DFT results

According to r2SCAN, NbAs (I4_1md) has a bulk modulus K of 172 GPa. Experimentally, it has a bulk modulus of 179.6 GPa (tetragonal, powder, 300 K, high-pressure XRD).
At the MACE-MPA-0 (machine-learned potential) level, TiIrRhIn (I-4m2) shows a bulk modulus K of 196 GPa.
According to Stillinger-Weber (force field), Zn6SeTe5 (R3) has a bulk modulus K of 60 GPa.
At the optPBE-vdW level, HfFeNiSi2 (I-4m2) shows a bulk modulus K of 179 GPa.
According to r2SCAN, SrMg2P2 (P-3m1) has a bulk modulus K of 59 GPa.
According to SevenNet-0 (machine-learned potential), Ti2GeO (R-3m) (remark: doubtful: the cell is unstable against strain in DFT) has a bulk modulus K of 161 GPa.
At the MACE-MPA-0 (machine-learned potential) level, Ga2Al5As4Sb3 (R3m) shows a bulk modulus K of 61 GPa.
At the MACE-MPA-0 (machine-learned potential) level, Ta3Al5 (Fmm2) shows a bulk modulus K of 149 GPa.